Formula & Space group & Case & Functional & Average volume per atom [Å3/atom] & experiment \\
\hline
2H-SnS2 & P-3m1 & - & PBE+D3 & 23 & - \\
Zn3Ni & P4/mmm & - & DFT-r2SCAN & 13 & - \\
CsCl-type AlRu & - & external pressure of 10 GPa & WC & 13 & AlRu (Pm-3m) at ambient pressure: volume = 13.39 Å³/atom (diffraction) \\
GaBP2 & P-4m2 & biaxial ε∥ = +2%, (001) plane & DFT-PBEsol & 16 & - \\
HfTiN2 & P-6m2 & - & DFT-PBEsol & 10 & - \\
NbP & I4_1md & external pressure of 12 GPa & PET-OMAD-S (machine-learned potential) & 15 & - \\
NiTiSi & F-43m & +1.2% strain applied along the [001] axis & PET-OMat-S (machine-learned potential) & 15 & unstrained NiTiSi (Pnma): volume = 13.19 Å³/atom (diffraction) \\
antiperovskite InNi3N & - & - & MACE-MPA-0 (machine-learned potential) & 12 & - \\